[r²SCAN] CaRu2Ni3 [P6/mmm]: mean atomic volume = 15 Å3/atom
[PBEsol] BaAu2AlGa [P21/m, #11], superlattice with 2/2 periodicity: mean atomic volume = 22 Å3/atom
[r²SCAN] CsAg2IBrCl [Pmmn, #59], superlattice with 2/2 periodicity: mean atomic volume = 36 Å3/atom
[MACE-MPA-0 (machine-learned potential)] CeAuSbBi [Pmm2]: mean atomic volume = 26 Å3/atom
[HISS] MgCdY6Al4 [P4/mmm], 1 + 1 superlattice: mean atomic volume = 24 Å3/atom
[WC] PtIn2 [Fm-3m, #225]: mean atomic volume = 22 Å3/atom [experiment: volume 21.48 Å³/atom (diffraction)]
[PET-OMat-S (machine-learned potential)] GdScCu4 [Pmma, #51], superlattice with 1/1 periodicity: mean atomic volume = 17 Å3/atom
[PET-MAD-S 1.6+D3(BJ) (machine-learned potential)] SrY2Se4 [P2/m, #10]: mean atomic volume = 30 Å3/atom
[r²SCAN] TiNi2SiGe [I4mm, #107], superlattice with 1/1 periodicity: mean atomic volume = 13 Å3/atom
[MACE-MPA-0 (machine-learned potential)] Co2HfGe2 [I4/mmm, #139]: mean atomic volume = 15 Å3/atom
[PBEsol] CrHfCN [I-4m2, #119], superlattice with 1/1 periodicity: mean atomic volume = 10 Å3/atom
[MACE-MPA-0 (machine-learned potential)] ScSbIn2O6 [R3], 2 + 2 superlattice: mean atomic volume = 13 Å3/atom